Calculated properties

| compound | symmetry | functional | result |
|---|---|---|---|
| tetragonal LaKF$_{4}$ | P4/mmm, #123 | PBEsol, at 300 K with vibrations | volume at 300 K with vibrations by PBEsol 17.25 Å³ per atom |
| Ti3Co5B2 | P4/mbm | DFT-r2SCAN | density 7.09 g/cm³; states at Fermi level 0.54 per eV per atom |
| BiCuOTe | P4/nmm | a Pourbaix diagram (r2SCAN, with tabulated energies of ions and oxides) | largest share of its atoms other than O and H that dissolve or leave as gas at pH 1 from −0.7 to 0.7 V 100 %; volume of the solids with oxygen that it turns into where it is least stable at pH 1 from −0.7 to 0.7 V, over its own 0.0; largest driving force to decompose in water at pH 1 from −0.7 to 0.7 V 0.70 eV per atom |
| triclinic RhCoF$_{6}$ | P$\bar{1}$, #2 | r2SCAN+U | theoretical least direct gap 0.30 eV |